Simulation summary

formula & space group & method & compression modulus [GPa] & measured \\
\hline
NdN & P63mc & DFT-r2SCAN & 112 & NdN (Fm-3m): bulk modulus = 146 GPa (high-pressure powder X-ray diffraction) \\
PrCu₂Ga₃ & P6/mmm, hexagonal & DFT-r2SCAN & 99 & - \\